First-principles data

| Crystal | Symmetry | Case | Method | Remark | Result | measured |
|---|---|---|---|---|---|---|
| InGa5P5As | Cm, no. 8 | neutral As_i, 36-atom supercell | HSE06 | - | calculated largest energy gap near the Fermi level 0.694 eV; calculated electronic gap between occupied and empty levels 0.000 eV | - |
| Zr3S5Te | - | Sb substituting for S (site 1 of 2) in a sheet, 1 in 20 | HSE06 | - | calculated largest energy gap near the Fermi level 0.818 eV; calculated electronic gap between occupied and empty levels 0.000 eV | - |
| RbCrO3Cl (rubidium chlorochromate) | P21/c, no. 14 | neutral O_i, 24-atom supercell | r2SCAN | - | calculated largest energy gap near the Fermi level 2.538 eV; calculated electronic gap between occupied and empty levels 2.538 eV | - |
| K2TiWN4 | I-4, no. 82 | neutral v_Ti, 40-atom supercell | DD-r2SCANH | - | calculated largest energy gap near the Fermi level 1.516 eV; calculated electronic gap between occupied and empty levels 1.492 eV; cell spin magnetic moment 4 Bohr magnetons; max. atomic spin moment m_s 0.510 Bohr magnetons | - |
| In4Al3As7 | Imm2, no. 44 | S_As (next to 3 Al and 1 In), 1 out of 14 | HSE06 | - | calculated largest energy gap near the Fermi level 0.725 eV; calculated electronic gap between occupied and empty levels 0.000 eV | - |
| K2Sb2SeTe3 | P1, no. 1 | neutral Se_Sb (site 1 of 2), 32-atom supercell | PBEsol | doubtful: the moment doesn't fit the electron count, so bands are partly filled on this k-mesh | calculated largest energy gap near the Fermi level 0.433 eV; calculated electronic gap between occupied and empty levels 0.000 eV | - |
| KHSeO3 (potassium biselenite) | P-1, no. 2 | - | HSEsol | - | calculated largest energy gap near the Fermi level 5.781 eV; calculated electronic gap between occupied and empty levels 5.781 eV | - |
| LaZr2NbO8 | I-4, no. 82 | neutral Li_i, 24-atom supercell | HSE06 | - | calculated largest energy gap near the Fermi level 3.489 eV; calculated electronic gap between occupied and empty levels 0.768 eV; cell spin magnetic moment 1 Bohr magnetons; max. atomic spin moment m_s 0.369 Bohr magnetons | - |
| GeSe2 (germanium(IV) selenide) | I-42d, no. 122 | - | PBEsol | - | calculated largest energy gap near the Fermi level 1.300 eV; calculated electronic gap between occupied and empty levels 1.300 eV | GeSe2 (amorphous): optical gap 2.2 eV (optical absorption) |
| In2PAs | Pmm2, no. 25 | - | r2SCAN0 | - | calculated largest energy gap near the Fermi level 1.737 eV; calculated electronic gap between occupied and empty levels 1.737 eV | - |
| RbSc5Te8 | C2/m, no. 12 | neutral v_Te (site 2 of 4), 28-atom supercell | B1WC | doubtful: the moment doesn't fit the electron count, so bands are partly filled on this k-mesh | calculated largest energy gap near the Fermi level 0.869 eV; calculated electronic gap between occupied and empty levels 0.000 eV; cell spin magnetic moment 1.001 Bohr magnetons; max. atomic spin moment m_s 0.126 Bohr magnetons | - |
| CdS | R3m | neutral H interstitial, 24-atom cell | PBEsol | doubtful: the moment doesn't fit the electron count, so bands are partly filled on this k-mesh | calculated largest energy gap near the Fermi level 0.920 eV; calculated electronic gap between occupied and empty levels 0.000 eV | undoped CdS (P63mc): band gap 2.58 eV (at 1.3 K) |